Computed values

1. cubic SnSiO₃ (Pm-3m, No. 221): DFT (PBE) modulus of rigidity 116.7 GPa, Young's modulus 294 GPa
2. tetragonal CsCuBr₂ (I-42d, No. 122): r2SCAN meta-GGA cell volume per atom 32 Å3/atom
3. tetragonal CsMg₄P₃ (P4/mmm, No. 123): an optimally tuned hybrid (PBE-based, with a spin-orbit correction) min. direct gap minus Eg (optimally tuned hybrid DFT) 0.08 eV
4. triclinic ordered NbI₂.₅Br₁.₅ (P1, No. 1): r²SCAN+D4 enthalpy of formation -0.8 eV atom⁻¹
5. hexagonal Zr₉Be₈Si₄Te₃ (P-62m, No. 189): r2SCAN meta-GGA ρ_calc 5.76 g/cm3, energy relative to the most stable decomposition products -24 meV atom⁻¹, E_coh per atom 5.22 eV atom⁻¹, DOS(EF) 0.34 per eV per atom
6. orthorhombic Li₄Ca(BO₃)₂ (Pnnm, No. 58): r2SCAN meta-GGA cell volume per atom 10 Å3/atom
7. monoclinic Pb₂OI₂ (P2₁/m, No. 11): HSE06 hybrid DFT computed band gap 1.7 eV
8. Cs3CuZrS4 (P21): r2SCAN meta-GGA magnetic moment 0.0 μ_B/atom
9. orthorhombic Eu₃Ga₈ (Immm, No. 71): r2SCAN meta-GGA cell volume per atom 22 Å3/atom; vs expt.: volume = 22.65 Å³/atom (diffraction)
10. monoclinic Li₂ZnB₂O₅ (P2₁, No. 4): r2SCAN meta-GGA enthalpy of formation -2.3 eV atom⁻¹
11. CsBaBr3 (Pnma), no spin: DFT (PBE) cell volume per atom 43 Å3/atom
12. MnTi4N5 (I4/mmm): r2SCAN meta-GGA magnetic moment 0.0 μ_B/atom
13. orthorhombic Sr₂CaBr₆ (Pnnm, No. 58): HSE06 hybrid DFT computed band gap 5.8 eV
14. Na2Fe5O9 (P-3m1): r2SCAN meta-GGA enthalpy of formation -1.6 eV atom⁻¹
15. BaBi2Ta2O9 (I4/mmm): DD-r²SCANH with spin-orbit coupling computed band gap 3.5 eV
16. orthorhombic Cu₂HgSI₂ (Cmc2₁, No. 36): HSEsol cell volume per atom 26 Å3/atom
17. hexagonal La₂O₃ (P-3m1, No. 164): r²SCAN, fully quasi-harmonic r2SCAN full-QHA average linear CTE at room temperature 14.4 ppm/°C; vs expt.: linear thermal expansion coefficient = 11.9 10⁻⁶/K (298 to 1053 K)
18. 3R-MoSeS (R3m, No. 160): GW (G0W0@r²SCAN) computed band gap 1.3 eV; vs expt.: MoSeS (P3m1): optical gap = 1.68 eV (film, 1 layer, photoluminescence)
19. triclinic Y₄CuFe₂O₁₂ (P-1, No. 2): r²SCAN+U magnetic moment 0.0 μ_B/atom
20. tetragonal CsHgPb (I-4, No. 82): HSE06 hybrid DFT computed band gap 0.4 eV
21. tetragonal LaTaRu₄Ge₃ (I4mm, No. 107): r2SCAN meta-GGA magnetic moment 0.0 μ_B/atom
22. orthorhombic Rb₂PtS₂ (Immm, No. 71): HSE06 hybrid DFT computed minimum direct energy gap 3.06 eV
23. CsRb4F5 (C2/m), compare: mixture: LDA against the same mixture LDA energy relative to the mixture of competing phases 48 meV atom⁻¹
24. hexagonal Dy₃Pt₅Al (P-62m, No. 189): DFT (PBE) cell volume per atom 19 Å3/atom